optB88-vdW run on RbPtO₆Cl [P312, trigonal], [0001] axis strained uniaxially by +0.5% finished: volume per atom = 15.1 Å³/atom
optB86b-vdW run on MoN₂ (molybdenum dinitride) [P6₃/mmc, hexagonal], [11̄00] axis strained uniaxially by +1.6% finished: volume per atom = 9.5 Å³/atom
r2SCAN+SOC run on ScIn₂Te₂S₂ [Cm, monoclinic] finished: volume per atom = 27.1 Å³/atom
PBEsol run on L12 NbRu₃, (111) biaxial strain, ε = -0.8% finished: volume per atom = 14.1 Å³/atom
AM05 run on Ge3Si7 [R3m], -0.75% biaxial strain in the (0001) plane finished: volume per atom = 20.7 Å³/atom
r2SCAN run on La₂MnSn [R3m, rhombohedral] (remark: not the ground state) finished: volume per atom = 29.2 Å³/atom
PET-OMat-S (machine-learned potential) run on RuNi₂Cu [P6̄m2, hexagonal], (112̄0) biaxial strain, ε = -0.5% finished: volume per atom = 11.9 Å³/atom
PET-OMat-S (machine-learned potential) run on B3 aluminum antimonide, (110) biaxial strain, ε = +2.4% finished: volume per atom = 31.3 Å³/atom [experiment: unstrained AlSb (F-43m): volume 28.86 Å³/atom (diffraction)]
PBEsol run on TaCu₂ [Immm, orthorhombic] finished: volume per atom = 13.5 Å³/atom
optB88-vdW run on Y₂Ag₂Se₃S [Cm, monoclinic], pressurized to 2 GPa finished: volume per atom = 24.5 Å³/atom
PBEsol run on LaNi₂PN [Cmcm, orthorhombic] finished: volume per atom = 13.4 Å³/atom
vdW-DF2 run on Al2PSb [R3m] finished: volume per atom = 26.6 Å³/atom
SG4 run on NbNi2 [Fmmm] finished: volume per atom = 12.8 Å³/atom
SevenNet-l3i5 (machine-learned potential) run on TaV₂C₂ [Immm, orthorhombic] finished: volume per atom = 11.5 Å³/atom
WC run on Hf₂VPt [Fm3̄m, cubic] finished: volume per atom = 17.3 Å³/atom
HSE06 run on AuGa₂AlSb₄ [C2/m, monoclinic] finished: volume per atom = 23.9 Å³/atom